PbHf (Cmcm)
functional: DFT-r2SCAN
lowest zone-center optical phonon frequency (negative if imaginary): 11.63 cm⁻¹

RbPN$_{2}$ (Fd$\bar{3}$m)
functional: DFT-HSE06
calculated minimum direct band gap: 4.426 eV

AuScGe (F$\bar{4}$3m), +0.8% uniaxial strain along [111]
functional: DFT (LDA)
volume: 19.4 A^3/atom
measured: unstrained AuScGe (P63mc): volume = 18.34 Å³/atom (diffraction)

In$_{3}$PAsSb (Cm)
functional: SevenNet-0 (machine-learned potential)
Debye temperature Θ$_{D}$ from the average sound velocity: 175.8 K

AlGaHgS$_{3}$Se (P1), -3% biaxial strain in the (010) plane
functional: MS2
calculated VBM–CBM gap: 1.94 eV

SiSn (P6$_{3}$mc)
functional: DFT-HSE06
remark: without LO-TO splitting
ω$_{max}$(Γ): 360 cm⁻¹

AsF$_{4}$ (P1), at 3 GPa
functional: rVV10
calculated VBM–CBM gap: 4.20 eV

BiIn$_{2}$Sb$_{3}$Te$_{2}$ (P1)
functional: PET-OMat-S (machine-learned potential)
polycrystalline shear modulus in the Voigt-Reuss-Hill approximation: 13.59 GPa
polycrystalline Young's modulus (Hill): 33.37 GPa
maximum phonon frequency at Γ (simulation cell): 150.2 cm⁻¹
enthalpy of mixing ΔH$_{mix}$ from the P$\bar{1}$ end members InSb$_{2}$Te and InBi$_{2}$Te: -2.489 meV/atom
polycrystalline Poisson's ratio ν (Hill average): 0.227
polycrystalline P-wave velocity: 2.384 km s⁻¹

La3O2S (P-3m1)
functional: PBEsol+D3(BJ)
volume: 18.4 A^3/atom

ScCs$_{2}$O$_{6}$Cl (Fm$\bar{3}$m)
functional: sX-LDA
volume: 12.3 A^3/atom

AlP (aluminum phosphide) (P4$_{2}$/mnm), +1.5% uniaxial strain along [001]
functional: PET-OMAD-S (machine-learned potential)
volume: 21.5 A^3/atom

Rh$_{6}$NbV (P4/mmm)
functional: optB86b-vdW
volume: 14.0 A^3/atom

HgPtW (P4/nmm)
functional: vdW-DF3-opt1
volume: 17.4 A^3/atom

InHgAsSe (R3m)
functional: DFT-PBEsol
calculated VBM–CBM gap: 0.00 eV

Sc$_{2}$CH$_{2}$ (P$\bar{3}$m1), +1% biaxial strain in the (0001) plane
functional: PET-OMat-S (machine-learned potential)
volume: 11.0 A^3/atom

BiTeF (P6$_{3}$mc), -2% biaxial strain in the (0001) plane
functional: DFT-r2SCAN
out-of-plane strain ε$_{⊥}$ for the (0001) orientation: 2.514 %